Pb2SnHfO6 (space group P4/mmm)
functional: PW91
theoretical smallest direct gap: 2.469 eV

YLuScAlO6 (space group R3)
functional: r²SCAN0
theoretical smallest direct gap: 7.476 eV

hafnium silicate (HfSiO4) (space group F-43m)
functional: PBE0
theoretical smallest direct gap: 7.034 eV

Hg2SnF6 (space group P-31m)
functional: PBEsol
theoretical smallest direct gap: 1.260 eV

wurtzite cadmium sulfide (space group P6_3mc)
functional: PBE0@PBE
theoretical smallest direct gap: 2.849 eV
expt.: band gap = 2.42 eV (wurtzite, at Γ)

AlBN2 (space group P-6m2)
functional: PBE0
theoretical smallest direct gap: 4.268 eV

YSc2GaN4 (space group I4/mmm)
functional: mBJ
theoretical smallest direct gap: 1.476 eV

InAlN2 (space group R-3m), biaxial ε_∥ = +0.5%, (0001) plane
functional: PBE+SOC
theoretical smallest direct gap: 2.292 eV
expt.: Al0.5In0.5N (alloy, wurtzite, P63mc): optical gap = 2.56 eV (film, sputtered on sapphire, degenerate n-type 10^20-10^21 cm-3, Burstein-Moss shifted)

Ga3AlO6 (space group Cm), biaxial ε_∥ = -1.5%, (010) plane
functional: LDA
theoretical smallest direct gap: 2.831 eV
expt.: Al0.5Ga1.5O3 (alloy, monoclinic beta, C2/m): band gap = 5.15 eV (film, XPS energy loss onset)

PZT 50/50 (Pb2ZrTiO6) (space group Pmm2)
functional: PBE
theoretical smallest direct gap: 2.354 eV

In4GaAlAs6 (space group Cm), P = 4 GPa
functional: PBEsol+D3(BJ)
theoretical smallest direct gap: 0.257 eV

3C-silicon carbide, uniaxial strain ε = +2% along [110]
functional: GW (G0W0@PBE)
theoretical smallest direct gap: 5.436 eV
expt.: unstrained SiC (3C, F-43m): smallest direct gap = 6.0 eV (298 K)